Simulation summary

Within BSE on r2SCAN, Sr(SH)I (space group P63mc) is found to have a sulfur K-edge XANES linear dichroic signal of 0.45 Mb and a BSE core-exciton binding energy of the first S K-edge peak of 2.4 eV.
Bi5Zr2O12 (space group C2/m) was studied in DFT (r2SCAN), where its theoretical energy gap equals 0.0 eV.
Ca2Al2O5 (space group Ima2) was studied in DFT (r2SCAN), where its bulk modulus B equals 155 GPa.
lanthanum rhenium oxide (La2ReO5) (space group I4/m) was studied in Boltzmann equation in r2SCAN, where its coherence fraction κC/(κP + κC) at 300 K from r2SCAN BTE calculations equals 6.56 %, its κL,max/κL,min at 300 K (r2SCAN, BTE) equals 1.03, its smallest eigenvalue of the κL tensor at 300 K (r2SCAN-BTE) equals 6.05 W/(m K), its mean relative spectral width of the phonon modes at 300 K from Boltzmann transport theory at the r²SCAN level equals 2.70 % and its r2SCAN direction-averaged lattice thermal conductivity κL at 300 K equals 6.12 W/(m K).
Within DFT (r2SCAN), the W-Al compound W3Al8 (space group C2/m) is found to have a density of 7.77 g/cc, a formation energy with respect to competing phases of -6 meV per atom, a cohesive energy of 4.99 eV/atom and a Fermi-level density of states of 0.06 per eV per atom.
Mg3Se2S (space group Cc) was studied in DFT (r2SCAN), where its mean atomic volume equals 25 Å³/atom.
AgBi2Se3Cl (space group P21/m) was studied in r2SCAN+rVV10, where its total magnetic moment per atom equals 0.0 μB per atom.
cubic Nb3Sn was studied in Meep, on r2SCAN, where its WGP extinction ratio at 193 nm equals 22.2 dB and its wire-grid transmission for the passed polarisation at 193 nm equals 32 %.
Within DFT (r2SCAN), cesium scandium tungsten oxide (CsScW2O8) (space group P-3m1) is found to have a bulk modulus B of 29 GPa.
copper manganese tantalum selenide (Cu6MnTaSe8) (space group F-43m) was studied in hybrid DFT (HSE06), where its theoretical energy gap equals 0.6 eV.
Cu2SiSeS2 (space group Imm2) was studied in hybrid DFT (HSE06), where its theoretical smallest direct gap equals 1.35 eV, its density equals 4.36 g/cc and its formation energy with respect to competing phases equals 7 meV per atom.
Within r2SCANh, sodium niobium oxide (Na2Nb4O11) (space group R-3c) is found to have a theoretical smallest direct gap of 4.21 eV, a theoretical band gap with SOC of 3.96 eV, a density of 4.85 g/cc and a formation energy with respect to competing phases of 7 meV per atom. When Na2Nb4O11 (C2/c) is measured, the band gap is 3.6 eV (powder) and the density is 4.82 g/cm³ (X-ray density).